Calculated properties

* CdI2-type nickel(IV) oxide, under biaxial strain of +1.5% in the (0001) plane: LDA (remark: doubtful) direction-averaged optical dielectric constant 14.69
* Sc2InAlN4 in No. 47, at 10 GPa: PBEsol (remark: doubtful) direction-averaged optical dielectric constant 10.30, static refractive index n(0) averaged over directions 3.210
* zinc-blende CdS in F-43m, -1% biaxial strain in the (001) plane: PBE (remark: doubtful) direction-averaged optical dielectric constant 6.245, static refractive index n(0) averaged over directions 2.499 [experimental value: unstrained CdS (hawleyite, F-43m): refractive index 2.5 (at 589 nm); unstrained CdS (zincblende, F-43m): electronic permittivity 5.27]
* MgZnO2 in No. 156, biaxially strained by +3% in the (0001) plane, cell otherwise fixed: r²SCAN direction-averaged optical dielectric constant 3.553, static refractive index n(0) averaged over directions 1.885
* CdZnS2 in P3m1, +0.5% biaxial strain in the (0001) plane: PBEsol (remark: doubtful) direction-averaged optical dielectric constant 6.244, static refractive index n(0) averaged over directions 2.499
* Sc2GeSiO7 in No. 8: r²SCAN+D3(BJ)-ATM direction-averaged optical dielectric constant 3.448, static refractive index n(0) averaged over directions 1.857
* B2 rubidium chloride: PBEsol direction-averaged optical dielectric constant 2.751, static refractive index n(0) averaged over directions 1.659, birefringence (ne − no) 0.000 [experimental value: RbCl (cubic, Fm-3m): refractive index 1.4936 (at 589 nm); RbCl (phase not stated): electronic permittivity 2.2 (at 5 K or lower)]
* GeHfO4 in No. 186: PBEsol direction-averaged optical dielectric constant 2.319, static refractive index n(0) averaged over directions 1.523, birefringence (ne − no) 0.002, softest optical mode frequency at q = 0 (negative if unstable) -27.45 cm-1
* CaCd2P2 in No. 164, at 3 GPa: PBEsol (remark: doubtful) direction-averaged optical dielectric constant 12.03, static refractive index n(0) averaged over directions 3.469
* In2SbI in No. 186, under biaxial strain of +2% in the (0001) plane: PBE+D3(BJ) (remark: doubtful) direction-averaged optical dielectric constant 12.01, static refractive index n(0) averaged over directions 3.466
* YScGaN3 in No. 156: PBE direction-averaged optical dielectric constant 9.545
* LaSc2S4I in No. 123, -2% axial strain in the [100] direction: PBEsol (remark: doubtful) direction-averaged optical dielectric constant 6.350, static refractive index n(0) averaged over directions 2.520
* CSi13 in No. 146: PBEsol (remark: doubtful) direction-averaged optical dielectric constant 14.04, static refractive index n(0) averaged over directions 3.747
* HfTi3O8 in No. 21: r²SCAN+D3(BJ)-ATM direction-averaged optical dielectric constant 5.426, static refractive index n(0) averaged over directions 2.329
* B1 gallium mononitride: PBE direction-averaged optical dielectric constant 8.050, static refractive index n(0) averaged over directions 2.837, birefringence (ne − no) 0.000 [experimental value: GaN (P63mc): electronic permittivity 5.2; GaN (wurtzite, P63mc): refractive index 2.33 (visible range)]
* rhombohedral caesium lead fluoride: PBEsol direction-averaged optical dielectric constant 3.019, static refractive index n(0) averaged over directions 1.738, birefringence (ne − no) -0.004 [experimental value: CsPbF3 (Pm-3m): refractive index 1.599 (powder, at 589 nm, grain immersion)]